Calculated properties

[LDA] ClGaTe (Pnnm, no. 58), 2D sheet, number of layers: 2: ionization energy = 6.54 eV
[r²SCAN] Ga2Al2PNSb2 (P2) (remark: doubtful: the cell and its end members may not have kept one structure): energy of mixing from GaAlPSb and GaAlNSb in the P2221 structure = 29.30 meV/atom
[LDA] C₃MoSi₂ (P3m1, no. 156): density of states within about 0.4 eV of the Fermi level = 0.269 states/eV per atom
[GGA-PBEsol] GeNi₂Si (Pmc2₁, no. 26), (0 1 0)-oriented surface, 11.3 Å thick: density of states within about 0.2 eV of the Fermi level = 0.483 states/eV per atom
[r²SCAN+rVV10] rock-salt scandium nitride: volume = 11.4 Å³/atom; vs observed: volume = 10.94 Å³/atom (diffraction)
[r²SCAN+D3(BJ)] Bi₃SbTe₆ (Cm, no. 8): mean spacing of the layers = 10.43 Å
[GGA-PBE] Ba₂O₆TiZr (P4mm, no. 99), N(O) (next to 1 Ti and 1 Zr), x_N = 8.33%: net spin moment of the cell = 1 μB
[MACE-MPA-0 (machine-learned potential)] Al₂Ru (I4/mmm, no. 139), neutral v(Al), Al-rich case, periodic cell with 27 atoms: defect formation energy = 2.01 eV
[GGA-PBEsol] AgCuNi₄SbSn (I-4m2, no. 119): density of states within about 0.4 eV of the Fermi level = 0.539 states/eV per atom
[EAM (force field)] Co₂FePd₅ (Pm, no. 6): bulk modulus = 194 GPa
[GGA-PBEsol] YRu3B2 (P6/mmm), Lu substituting for Y, 25% Lu: density of states within about 0.4 eV of the Fermi level = 0.657 states/eV per atom
[GGA-PBE] CoFe₃Ni₂Sn₆ (Cmmm, no. 65): volume = 17.9 Å³/atom
[HSE06@PBE] lithium digermanate (Li₂Ge₂O₅) (Ccc2, no. 37): calculated band gap = 5.42 eV
[GGA-PBEsol] aluminum (Al), (0001)-oriented slab, slab thickness of about 7 Å: work function = 3.90 eV
[GGA-PBEsol] As₂In₄PSb (I-4, no. 82): energy of formation = -0.15 eV/atom
[TPSS] CLi₂Sr₂Te (Pmn2₁, no. 31): calculated band gap = 0.61 eV
[GGA-PBEsol] AsGa₂In₂PSb₂ (Cm, no. 8): energy of formation = -0.10 eV/atom
[r²SCAN+rVV10] CsO₆RbSb₂ (Fm-3m, no. 225), Tl(Rb), on 1 of 4 sublattice sites (remark: doubtful: it includes the strain energy of another functional's geometry): substitution energy = 1.83 eV
[HSE06@PBE] chalcopyrite magnesium silicon nitride (I-42d, no. 122), (1 1 0)-oriented surface, 8.1 Å thick: ionization energy = 6.22 eV
[r²SCAN+rVV10] tetragonal lead titanate, neutral v(Pb), in-plane strain: +2% biaxial, plane: (001), cell size: 40 atoms, μi = μi(pure element): defect formation energy = 5.31 eV
[HSE06@PBE] rutile-type zirconia, (0 0 1)-oriented surface, 8.1 Å thick: calculated band gap = 4.97 eV; vs observed: bulk ZrO2 (phase not stated): band gap = 5.8 eV (indirect)
[GGA-PBE] Zr3Mo3Si2 (R32), under -2% of biaxial strain in the (0001) plane ({111} on the underlying cubic axes): density of states within about 0.4 eV of the Fermi level = 0.972 states/eV per atom
[MACE-MPA-0 (machine-learned potential)] GeHfO₈Si₂ (Pmmm, no. 47): shear modulus (Hill average) = 137.6 GPa, Young's modulus (Hill average) = 344.2 GPa, highest zone-centre vibration of the computed cell = 914.5 cm⁻¹, Poisson's ratio (Hill average) = 0.251, longitudinal speed of sound in a polycrystal = 8.139 km/s, transverse speed of sound in a polycrystal = 4.695 km/s
[PET-OMat-S (machine-learned potential)] AgLi₆Zn (R-3m, no. 166), (10-10)-oriented surface, 6.5 Å thick: surface energy = 0.63 J/m2
[HSE06] chalcopyrite CuAlS2 (I-42d), (110) surface, 9.4 Å film: ionization energy = 6.43 eV
[rev-vdW-DF2] N₄Nb₂TaTi (P3m1, no. 156): density of states within about 0.4 eV of the Fermi level = 0.391 states/eV per atom
[PBE+D3(BJ)] Br₁₂LiNaNb₂ (Pc, no. 7), 2D sheet, number of layers: 2: hole mass (harmonic mean over directions) = 1.609 m_e
[LDA] Pt₂SSe₃ (P3m1, no. 156), neutral v(Se) (site 1 of 3), 24-atom simulation cell: density of states within about 0.4 eV of the Fermi level = 0.309 states/eV per atom
[r²SCAN] BSbO4 (I-4): lattice constant a = 4.750 Å, lattice constant c = 6.992 Å, density = 4.139 g/cm³, mean distance to the nearest neighbour = 1.541 Å, shortest distance between two atoms = 1.472 Å
[PBE+D3(BJ)] SSb₈Se₅Te₆ (P1, no. 1): density = 6.230 g/cm³, mean distance to the nearest neighbour = 2.851 Å, lattice constant a = 8.251 Å, lattice constant b = 8.264 Å, lattice constant c = 10.06 Å, mean distance from S to its 3 nearest neighbours = 2.699 Å
[LDA] BiSbSe₂Te (R3m, no. 160), 2D sheet, 1L nanosheet: energy of formation = -0.14 eV/atom
[SevenNet-l3i5 (machine-learned potential)] LiNbS3 (R3c), (11-20) surface, 6.3 Å film: surface energy = 0.19 J/m2